DFT results

Sc5Pt2In4 in Pbam, (320) surface by r²SCAN => E_surf 1.4 J m⁻²
CaMn6Sn6 in P6/mmm, no. 191 by r²SCAN => theoretical density 7.02 g/cm3, formation energy with respect to competing phases 10 meV atom⁻¹, E_coh per atom 3.32 eV/atom, total density of states (TDOS) at E_F 0.42 per eV per atom
Y4Bi2O in I4/mmm by r²SCAN+rVV10 => ΔE_f -1.5 eV/atom
PtAsP in P213, no. 198 by r²SCAN => shear modulus 115 GPa, Young's modulus 282 GPa
La2Ti3O9 in Imma by r²SCAN => volume 13 Å³/atom
Li3BiMg2O6 in Fddd by DD-r²SCANH with spin-orbit coupling => calculated E_g 5.2 eV
Mn3Ir3Pd2 in P4mm, no. 99 by r²SCAN => ΔE_f -0.4 eV/atom
CaY2O4 in Pnma, no. 62 by r²SCAN => volume 14 Å³/atom
BaV8O21 in P-1 by r²SCAN => shear modulus 37 GPa, Young's modulus 94 GPa
MnNb3O6 in C2/m, no. 12 by r²SCAN => theoretical density 6.05 g/cm3, formation energy with respect to competing phases 28 meV atom⁻¹, E_coh per atom 6.48 eV/atom
ScCo2NiB in P4/mmm by r²SCAN => ΔE_f -0.3 eV/atom
Pd5Pt4Bi in I4/mmm, no. 139 by r²SCAN => calculated E_g 0.0 eV
Ni3InSn4Sb in P-3m1 by r²SCAN => theoretical density 8.14 g/cm3, formation energy with respect to competing phases 55 meV atom⁻¹, E_coh per atom 3.66 eV/atom, total density of states (TDOS) at E_F 0.42 per eV per atom
Bi2Ti2O7 in Cc, (010) surface by r²SCAN (remark: perhaps lowered by a distortion) => E_surf 0.9 J m⁻²
Hf5ZrN5 in C2/m, no. 12 by r²SCAN => volume 13 Å³/atom
Rb3Li2ZnAsTe2 in Pmmn, (001) surface by HSE06, as a correction to r²SCAN+rVV10 => HSE06 ionization potential 2.21 eV, hybrid-functional (HSE06) electron affinity at the most stable facet 0.22 eV
NiCu3 in Pm-3m, no. 221, (111) face by RPA, on RPBE's structures => E_ads^RPA(CO) -1.43 eV
Al in Immm by r²SCAN => net magnetization 0.0 μB/atom
Ta2CN in I41/amd, (001) surface by r²SCAN => workfunction 3.4 eV
LaPd5Sb in R-3, no. 148, (0001) face by the study of adsorption in the RPA (on RPBE's orbitals and structures) => RPA energy of atop CO relative to its most stable non-atop site -0.02 eV
Ir8Zn4GaSi3 in P4/mmm, no. 123 by r²SCAN => net magnetization 0.0 μB/atom
CsScSeS in R3m, no. 160 by r²SCAN+rVV10 => net magnetization 0.0 μB/atom
GdSnI8O23Cl in P1, no. 1 by r²SCAN+rVV10 => ΔE_f -0.7 eV/atom
Mg3WN4 in P2/c, no. 13 by HSE => calculated E_g 2.5 eV
K4Mg2OSe3 in Cm, no. 8 by r²SCAN => calculated E_g^dir 2.94 eV
half-Heusler ZrPdBi, point defect Va_Zr⁰ by r²SCAN => vacancy-induced change in total magnetic moment 0.00 Bohr magnetons
AgIn2PN4 in Pmn21, no. 31 by DD-RSH-CAM with spin-orbit coupling => calculated E_g 1.9 eV
La2Pb5Sn3 in Cmmm, no. 65 by r²SCAN => volume 30 Å³/atom
La3CAs in Pnma, no. 62 by r²SCAN => net magnetization 0.0 μB/atom
copper(I) iodide in Pnma, no. 62, point defect H_i by r²SCAN, against HSE06's band edges => donor depth below E_c 2.21 eV, acceptor level above the VBM 1.28 eV, energy separation between the deepest defect level and the nearest band edge 1.28 eV, E_f(H_i⁺, E_F = E_VBM) 1.25 eV
magnesium niobate in C2/c, no. 15 by HSE => volume 13 Å³/atom [experiment: MgNb2O6 (Pbcn): volume = 11.31 Å³/atom (diffraction)]
AgMgGe22O46 in P-1, no. 2 by HSE => calculated E_g 2.2 eV